{"compound": "PdAu7", "space_group": "Cmmm", "system": "-3% uniaxial strain along [100], other dimensions held", "method": "DFT (PBEsol)", "density of states within about 0.2 eV of the Fermi level [states/eV per atom]": 0.318, "uniaxial stress, positive in tension [GPa]": -7.665}
{"compound": "Ca3Ti2SnO9", "space_group": "P4/mmm", "method": "PBE0", "calculated smallest direct gap [eV]": 4.638}
{"compound": "In2Ga3AuSb6", "space_group": "P3m1", "method": "DFT-LDA", "lattice constant a [Å]": 4.350, "lattice constant c [Å]": 21.53, "density [g/cm³]": 6.431, "mean distance to the nearest neighbour [Å]": 2.647}
{"compound": "NaNbCl6", "system": "freestanding sheet, ε_biax = -3% in plane", "method": "r2SCAN+D3(BJ)-ATM", "ionization potential [eV]": 7.91}
{"compound": "rock-salt CdS", "space_group": "Fm-3m", "experimental value": "CdS (F-43m): volume = 24.81 Å³/atom (diffraction)", "method": "RPBE", "volume [Å³ per atom]": 21.6}
{"compound": "hcp Y", "space_group": "P6_3/mmc", "method": "DFT (r2SCAN)", "lowest optical phonon at the zone centre (negative if imaginary) [cm⁻¹]": 87.13}
{"compound": "RuNbO4", "space_group": "Cmmm", "method": "MACE-MPA-0 (machine-learned potential)", "lowest optical phonon at the zone centre (negative if imaginary) [cm⁻¹]": -98.94}
{"compound": "ordered Sc0.6In0.2Ga0.2N", "space_group": "R3m", "method": "SevenNet-0 (machine-learned potential)", "bulk modulus [GPa]": 188}
{"compound": "V2MoRu", "space_group": "Fm-3m", "method": "DFT (PBEsol)", "density of states within about 0.2 eV of the Fermi level [states/eV per atom]": 0.524}
{"compound": "α-quartz SiO2", "space_group": "P3_121", "system": "-1.5% (0001) biaxial strain", "experimental value": "unstrained SiO2 (P3221): highest zone-centre phonon = 1157 cm⁻¹ (1.5 K, infrared reflectivity fit)", "method": "PET-OMat-S (machine-learned potential)", "remark": "without LO-TO splitting", "highest zone-center phonon frequency [cm⁻¹]": 1134}
{"compound": "AuCuSn2", "space_group": "R-3", "system": "-1% (0001) biaxial strain", "method": "DFT-LDA", "density of states within about 0.4 eV of the Fermi level [states/eV per atom]": 0.319, "energy relative to the unstrained cell [meV/atom]": 2.101, "mean in-plane stress, positive in tension [GPa]": -1.607}
{"compound": "Au2Cu2In3Sn", "space_group": "Pmm2", "system": "+1% (001) biaxial strain", "method": "PW91", "calculated band gap [eV]": 0.00}
{"compound": "Sr2HfSnO6", "space_group": "C2/m", "method": "DFT (PBE)", "volume [Å³ per atom]": 13.8}
{"compound": "Sr2HfRuO6", "space_group": "P4/mmm", "method": "DFT (PBEsol)", "volume [Å³ per atom]": 12.8}
{"compound": "ordered NbSeS0.5Te0.5", "system": "freestanding sheet, in-plane uniaxial ε = +1%, ⊥ shortest lattice translation", "method": "DFT (PBE)", "remark": "doubtful", "work function [eV]": 5.23}
{"compound": "YAlN2", "space_group": "I41/amd", "method": "LAK", "hole mass (harmonic mean over directions) [m_e]": 0.462}
{"compound": "Cd3S2Te", "space_group": "P3m1", "method": "SevenNet-0 (machine-learned potential)", "elastic constant C44 [GPa]": 10.49, "Poisson's ratio (Hill average)": 0.369, "longitudinal speed of sound in a polycrystal [km/s]": 3.413, "transverse speed of sound in a polycrystal [km/s]": 1.557, "elastic Debye temperature [K]": 169.4}
{"compound": "ordered W0.5Mo0.5S2", "space_group": "C2/m", "system": "at 1.5 GPa", "method": "PBE+D3(BJ)", "hole mass (harmonic mean over directions) [m_e]": 0.633}
{"compound": "TiNF", "space_group": "F-43m", "method": "DFT (PBEsol)", "remark": "without LO-TO splitting", "highest zone-center phonon frequency [cm⁻¹]": 529}
{"compound": "TiTaC2", "space_group": "R-3m", "system": "+5.4% shear strain between [11-20] and [0001]", "method": "DFT-LDA", "density of states within about 0.2 eV of the Fermi level [states/eV per atom]": 0.297, "mean Fermi velocity [10⁵ m/s]": 6.662}
{"compound": "Ge2VSbS5", "space_group": "P3m1", "method": "DFT-LDA", "largest spin moment on one atom [μB]": 2.026}
{"compound": "ordered Zr0.25Ti0.75Si", "space_group": "Pmm2", "method": "revPBE", "calculated band gap [eV]": 0.00}
{"compound": "Se", "space_group": "C2/m", "method": "DFT-LDA", "mean Fermi velocity [10⁵ m/s]": 5.833}
{"compound": "Bi5SbSe9", "system": "freestanding sheet", "method": "LAK", "remark": "doubtful: it includes the strain energy of another functional's geometry", "formation energy [eV per atom]": -0.25}
{"compound": "Zr6CoZn", "space_group": "Pm-3", "method": "DFT (PBE)", "density of states within about 0.2 eV of the Fermi level [states/eV per atom]": 1.405}
{"compound": "BiRuO3", "space_group": "R3c", "method": "DFT (PBEsol)", "formation energy [eV per atom]": -0.99}
{"compound": "NbMo3O8", "space_group": "C2/m", "method": "DFT (PBEsol)", "density [g/cm³]": 6.385, "mean distance to the nearest neighbour [Å]": 1.971, "lattice constant a [Å]": 9.823, "lattice constant b [Å]": 5.482, "lattice constant c [Å]": 4.915, "β of the conventional cell [°]": 90.14}
{"compound": "Cs2FI", "space_group": "R-3m", "system": "at 4.5 GPa", "method": "DFT (PBE)", "calculated smallest direct gap [eV]": 3.783}
{"compound": "CsFe12Zn", "space_group": "Fm-3c", "method": "DFT (PBE)", "net magnetic moment [μB per atom]": 2.17}
{"compound": "ordered Hf0.5Zr0.5O2", "space_group": "I4_1/a", "method": "DFT (PBEsol)", "remark": "doubtful: it includes the strain energy of another functional's geometry", "formation energy [eV per atom]": -3.53}
{"compound": "LiOsGe2O6", "space_group": "Fm-3m", "method": "MACE-MPA-0 (machine-learned potential)", "formation energy [eV per atom]": -1.01}
{"compound": "HfNbCN", "space_group": "P4/mmm", "method": "DFT (PBE)", "volume [Å³ per atom]": 11.5}